DFT results

[r²SCAN] Ga3InAs4 (Pmm2), -1% equibiaxial strain in (010): min. optical phonon freq. at Γ (imag. as negative) = 57.89 cm^-1
[HSE06] In2CuAgNi2 (P3m1), -3% equibiaxial strain in (11-20): cell volume per atom = 14.8 Å3/atom
[PET-OMat-S (machine-learned potential)] MnCuAgSiTe4 (I-4): bulk modulus B0 = 45 GPa
[LDA] wurtzite GaN (P63mc): cell volume per atom = 11.5 Å3/atom [experiment: volume = 11.52 Å³/atom (diffraction)]
[SevenNet-l3i5 (machine-learned potential)] VZrAs2 (P6_3mc) (remark: not the ground state): cell volume per atom = 18.6 Å3/atom
[HSE06] RuNbVTa (P4mm): bulk modulus B0 = 234 GPa
[rMS-RPBEl] Ni2PdCo (R3m) (remark: doubtful: it includes the strain energy of another functional's geometry): E_form = 0.05 eV atom⁻¹
[LDA] MgAg4Sn (F-43m): calculated bandgap = 0.00 eV
[r²SCAN] AlIn3P2As2 (P3m1), under uniaxial strain of -4.5% in the [1-100] direction, other dimensions fixed (remark: without LO-TO splitting): top zone-centre optical mode = 397 cm^-1
[HSE06] NiNb (P4/nmm): cell volume per atom = 14.3 Å3/atom
[LDA] Al2InP3 (I-4m2), +2% uniaxial strain parallel to [001]: strain energy = 2.041 meV/atom, uniaxial stress (+ tensile, − compressive) = 1.537 GPa
[HISS] SnZrO4 (Cmmm), at a pressure of 8 GPa (remark: without LO-TO splitting): top zone-centre optical mode = 846 cm^-1
[HSE12s] Al3VZr2 (R-3m) (remark: doubtful): elastic stiffness coefficient c44 = 104.4 GPa, Poisson's ratio (Voigt–Reuss–Hill average) = 0.171, speed of sound (longitudinal, polycrystalline) = 7.103 km/s, speed of sound (shear waves, polycrystal) = 4.474 km/s, Debye temperature derived from elastic moduli = 559.4 K
[HISS] SnAu2MgSr (I-4m2) (remark: without LO-TO splitting): top zone-centre optical mode = 217 cm^-1
[GFN1-xTB (tight binding)] GeSi5C6 (Pmm2), fixed SnSi5C6 cell: calculated Eg (direct) = 2.082 eV
[rVV10+SOC] MoPtS2Se2 (P-6m2): near-Fermi-level density of states (DOS, window half-width ≈ 0.2 eV) = 0.544 states/eV per atom
[PET-OMat-S (machine-learned potential)] Pt5Ta (Cmmm): cell volume per atom = 15.8 Å3/atom
[MN12-SX] Zn2YGe (P4/mmm), +0.8% equibiaxial strain in (001): calculated bandgap = 0.00 eV
[PET-MAD-S 1.6 (machine-learned potential)] Na2YBiTe3Se (Pm): speed of sound (shear waves, polycrystal) = 1.856 km/s, Debye temperature derived from elastic moduli = 195.2 K
[PET-OMAD-S (machine-learned potential)] Ba2Y2O5 (C2/m) (remark: without LO-TO splitting): top zone-centre optical mode = 499 cm^-1
[LDA] Al2RhNi (R3m), fixed NiAgAl2 cell: near-Fermi-level density of states (DOS, window half-width ≈ 0.2 eV) = 0.657 states/eV per atom, mean magnitude of the group velocity on the Fermi surface = 3.915 10⁵ m/s
[HISS] HgCdS2 (R3m), at a pressure of 1.5 GPa: min. optical phonon freq. at Γ (imag. as negative) = 24.60 cm^-1
[HSE06] CdSr2P2 (P3m1): calculated Eg (direct) = 0.814 eV
[OFR2] NaC2O2 (C2/m): electron band mass = 2.56 m_0
[PBEsol] ZrHfCa2SbP3 (Pm), under biaxial strain of +1% in the (001) plane, other dimensions fixed: near-Fermi-level density of states (DOS, window half-width ≈ 0.2 eV) = 0.193 states/eV per atom, strain energy = 2.377 meV/atom, avg. in-plane stress (+ = tension) = 1.719 GPa
[PBEsol] Rb2NaLiZn2Se4 (C222): cell volume per atom = 24.9 Å3/atom
[r2SCAN+D3(BJ)] GeSn2Se6 (C2/m) (remark: without LO-TO splitting): top zone-centre optical mode = 267 cm^-1
[RS-DDH] Ca3NF3 (P21/m): calculated bandgap = 4.64 eV
[HSE06] Rb2PBr5 (I4mm): calculated Eg (direct) = 3.450 eV
[r2SCAN+rVV10] Sr4MgTe5 (I4/mmm): cell volume per atom = 35.1 Å3/atom
[HSE06] Al2In3AsSb4 (R3m), at a pressure of 1 GPa: cell volume per atom = 30.8 Å3/atom
[PET-MAD-S 1.6 (machine-learned potential)] Al4GaP2As3 (Imm2): min. optical phonon freq. at Γ (imag. as negative) = 72.79 cm^-1